hybrid DFT (HSE06) gives Ag2CdSiSe4 [I-42m] (ε_[001] = -0.5%, uniaxial) a calculated lowest direct band-gap energy E_dir of 1.432 eV, an elastic strain energy of 0.065 meV per atom and a uniaxial tensile stress (negative in compression) of -0.163 GPa.

DFT (r2SCAN) predicts that SnNb2O6 [C2/c] (-2.4% uniaxial strain along [100]) has an elastic strain energy of 3.430 meV per atom and a uniaxial tensile stress (negative in compression) of -3.487 GPa.

DFT (r2SCAN) predicts that VMn2 [I4/mmm] has a theoretical density of 7.893 g cm⁻³, a mean distance to the closest neighbouring atom of 2.441 Å, a cell parameter a of 2.824 Å, a lattice constant c of 8.481 Å and an average distance from the Mn site to its 8 nearest neighbors of 2.450 Å.

hybrid DFT (HSE06) predicts that Y2ScInN4 [Cmmm] (under 5 GPa pressure) has a calculated lowest direct band-gap energy E_dir of 1.901 eV.

DFT (r2SCAN) predicts that BaCrF6 [R-3m] (-0.5% (0001) biaxial strain) has an out-of-plane strain normal to (0001) of 0.257 %.

DFT (r2SCAN) predicts that lutetium monosilicide [Cmcm] (remark: doubtful) has an average vF of 5.428 10⁵ m/s.

mTASK predicts that AgIn5Te8 [P-42m] has a calculated Eg of 1.2 eV. As measured, AgIn5Te8 (P-42m) has a band gap of 1.11 eV (optical).

PET-OMat-S (machine-learned potential) predicts that Y2Sc2Sn2N [I4/mmm] has a volume of 22 Å^3/atom.

MACE-MPA-0 (machine-learned potential) gives FeCo5Ge2 [I4/mmm] a Debye temperature ΘD from the average sound velocity of 384.4 K.

GW (G0W0@PBEsol) predicts that InBN2 [P-4m2] has a calculated Eg of 1.6 eV.

DFT-PBEsol predicts that Ba4In2AlGaO10 [Imm2] has an average ε∞ of 4.256 and a direction-averaged n(0) of 2.063.

PET-OMAD-S (machine-learned potential) gives Li5Cu [P4/mmm] an E_f of 0.0 eV per atom.

DFT-PBEsol predicts that Mg2SnSiAs4 [I-4] (remark: doubtful) has an average ε∞ of 11.05 and a direction-averaged n(0) of 3.325.

PET-OMat-S (machine-learned potential) gives Mo2Ru3Ni [P3m1] (+0.75% shear, axes [11-20] and [1-100]) a wavenumber of the lowest-lying optical phonon at the Brillouin zone centre (negative if imaginary) of 65.99 cm^-1.

optB88-vdW predicts that Cs3TlF4 [R3m] has a Debye temperature ΘD from the average sound velocity of 153.9 K.

DFT (r2SCAN) gives HfMoGe2 [R-3m] a basal-plane resistivity scaling figure of merit (ρ0λ) of 16.42 10⁻¹⁶ Ω m² and a (ρλ)_c of 32.64 10⁻¹⁶ Ω m².

DFT-PBEsol predicts that Sr5CaMg2Ag4 [I4/mmm] has a wavenumber of the lowest-lying optical phonon at the Brillouin zone centre (negative if imaginary) of 37.45 cm^-1.

MGGAC predicts that CaCdSn3O8 [Cm] (on the lattice of SrCaSn3O8) has a calculated lowest direct band-gap energy E_dir of 2.783 eV.

HSE03 gives iron mononitride [I4/mmm] a density of electronic states g(E) within roughly 0.4 eV on either side of the Fermi level of 0.265 states/eV per atom, a max. Γ phonon freq. (computed cell) of 518.1 cm^-1 and a largest on-site spin moment of 3.978 Bohr magnetons.

optB88-vdW gives 3R-NbS2 [R3m] (+0.75% shear strain between [11-20] and [1-100]) a density of electronic states g(E) within roughly 0.2 eV on either side of the Fermi level of 0.977 states/eV per atom, an average vF of 2.122 10⁵ m/s, an elastic strain energy of 0.187 meV per atom and a σ_shear of 0.404 GPa.

DFT-PBEsol predicts that Zr2Co2FeNi [C2/m] has an E_f of -0.4 eV per atom.

DFT-PBEsol predicts that ZrTa2AlC2 [P63mc] has a density of electronic states g(E) within roughly 0.4 eV on either side of the Fermi level of 0.292 states/eV per atom, a VRH shear modulus G of 142.3 GPa, a Young's modulus E in the Hill approximation of 344.6 GPa, a C11 of 393.0 GPa, a C12 of 91.42 GPa and a C13 of 122.8 GPa.

hybrid DFT (HSE06) predicts that tetragonal potassium niobate (ε_[001] = -4.5%, uniaxial) has a wavenumber of the lowest-lying optical phonon at the Brillouin zone centre (negative if imaginary) of -249.7 cm^-1.

DFT (LDA) predicts that In3Ga2P4Sb [R3m] has a volume of 25 Å^3/atom.